- Cs₂GeBr₆ (Fm3̄m, #225): GGA-PBE volume per atom 37.9 Å^3/atom
- ReCoOsIr₅ (P4/nmm, #129): r²SCAN volume per atom 13.9 Å^3/atom
- BaPdZnP₂ (I4̄m2, #119): r²SCAN volume per atom 20.7 Å^3/atom
- LuCoPb (P-62m): r²SCAN volume per atom 20.1 Å^3/atom
- SnRu₂Se₂I₄ (C2/m, #12): r²SCAN volume per atom 29.9 Å^3/atom
- RbBO₂ (Cmc2₁, #36): r2SCAN+rVV10 volume per atom 15.6 Å^3/atom [measured: RbBO2 (R-3c): volume = 16.12 Å³/atom (293 K, diffraction)]
- RbB₂F₇ (C2, #5): r2SCAN0 volume per atom 19.1 Å^3/atom
- Ti₃Fe₂Al₃ (P4/mmm, #123): GGA-PBE volume per atom 14.3 Å^3/atom